Simulation summary

DFT (LDA) predicts that Pb4Cd4S7Se in Cm, no. 8 has a volume per atom of 27.3 Å³/atom. In the lab, ScAg (Pm-3m) shows a volume of 19.86 Å³/atom (diffraction). TPSS gives B2 ScAg a volume per atom of 19.8 Å³/atom. RPBE gives MgZnO2 in Cm, no. 8 (Cm configuration, 56% heteroatomic pairs) a volume per atom of 12.8 Å³/atom. When AuBr (I41/amd) is measured, the volume is 27.85 Å³/atom (diffraction). DFT-PBEsol gives AuBr in Fm-3m, no. 225 a volume per atom of 22.3 Å³/atom. DFT-PBE predicts that Sn2SSe in Pmm2 (-2% biaxial strain in the (001) plane) has a volume per atom of 26.2 Å³/atom. MEAM (force field) predicts that NiPt in P-6m2, no. 187 (+2.4% uniaxial strain parallel to [0001]) has a volume per atom of 13.4 Å³/atom. DFT-PBE predicts that TaRuN2 in P-6m2, no. 187 has a volume per atom of 10.7 Å³/atom. DFT-PBEsol gives InGaAlN3 in Cm (-0.5% biaxial strain in the (001) plane) a volume per atom of 12.2 Å³/atom. DFT-r2SCAN predicts that RuIn3 in P4_2/mnm, no. 136 ((001) in-plane biaxial strain of +3.6%) has a volume per atom of 23.2 Å³/atom. r2SCAN+rVV10 predicts that Pb4SSeTe2 in Pm, no. 6 has a volume per atom of 31.2 Å³/atom. PBE+D3(BJ) gives ReWS2Se2 in P3m1, no. 156 a volume per atom of 18.3 Å³/atom. PET-OMAD-S (machine-learned potential) predicts that TaW3GeSi7 in Cm, no. 8 (+3% uniaxial strain parallel to [010]) has a volume per atom of 14.0 Å³/atom.